Calculated properties

| compound | symmetry | theory | remark | bulk modulus [GPa] | lab value |
|---|---|---|---|---|---|
| HgTe | No. 216 | r2SCAN+D3 | - | 42 | bulk modulus 42.3 GPa |
| NaBrO3 | No. 198 | r2SCAN+D3 | - | 36 | bulk modulus 30.8 GPa (298 K, adiabatic) |
| monoclinic ZrO2 | - | r2SCAN+D3, Reuss's bound, as under hydrostatic pressure | - | 154 | bulk modulus 210 GPa (ZrO2 type, 7-coordinated) |
| hexagonal HoMnO3 | No. 185 | r2SCAN0 | - | 186 | - |
| calcite-type ZnCO3 | - | B3LYP, Reuss's bound, as under hydrostatic pressure | - | 116 | bulk modulus 124 GPa (compression equation of state) |
| LuNi2B2C | No. 139 | rVV10 | - | 186 | - |
| K2Zn(CN)4 | No. 227 | r2SCAN0 | - | 19 | - |
| xenotime-type LuPO4 | - | HSE06+D3 | - | 166 | bulk modulus 169.3 GPa (Hill average of elastic constants measured by Brillouin scattering) |
| orthorhombic Ni2Si | - | MS2 | - | 219 | bulk modulus 147 GPa (orthorhombic Pbnm, x-ray diffraction) |
| zinc-blende InSb | - | r2SCANh | - | 46 | bulk modulus 46.6 GPa (293 K) |
| K2Ca(CO3)2 | No. 166 | PBEsol, Reuss's bound, as under hydrostatic pressure | - | 44 | bulk modulus 48.8 GPa (single crystal, 298 K, single-crystal synchrotron XRD in helium to 6 GPa) |
| PbFeO(BO3) | Pnma | revPBE+D3 | D3 may have made this false | 69 | - |